| crystal | symmetry | method | result | lab value |
|---|---|---|---|---|
| Cs₂CoFe₂O₆ | I4̄2d | r²SCAN linear response | spin-wave bandwidth (linear response) 288 meV; Weiss constant θ from linear-response J_ij -1973 K; spin-wave velocity (linear response) 83.1 km/s | - |
| NiCrO₃ | R3c | a test of r²SCAN+U's magnetic order (no splitting calculated) | mean altermagnetic spin-splitting energy calculated with the HSE06 hybrid functional 0.000 eV | - |
| ScRu₂Al | Fm3̄m | r2SCAN | mass per unit volume 7.72 g/cm³; formation energy with respect to competing phases 35 meV per atom; atomization energy per atom 5.65 eV/atom; density of states at the Fermi level 0.99 per eV per atom | - |
| Mn3Fe2GeO8 | R3m | HSE06 | E_g (HSE06) 1.25 eV | - |
| Na₇Mn₂Cl₈F₃ | R3̄m | r²SCAN+U | largest atomic magnetic moment 4.06 μB; volume magnetization μ_0M 0.00 T; min(E_non-FM) − E_FM -13.7 meV per magnetic atom | - |
| high-temperature V₃O₅ | C2/c | r2SCAN | largest atomic magnetic moment 1.42 μB; volume magnetization μ_0M 0.72 T; magnitude of the spin polarisation P at the Fermi energy 100 %; min(E_non-FM) − E_FM 43 meV per magnetic atom | V3O5 (P2/c): ordered moment 1.28 μB (for V, the largest among four V sites, at 1.5 K, by neutron diffraction, on a powder) |
| Zr₅Nb₁₁N₄ | P4mm | r2SCAN | ΔE_f -0.75 eV/atom | - |
| W₂IrB₇ | P6̄m2 | r2SCAN | atomic volume 9.1 Å^3/atom | - |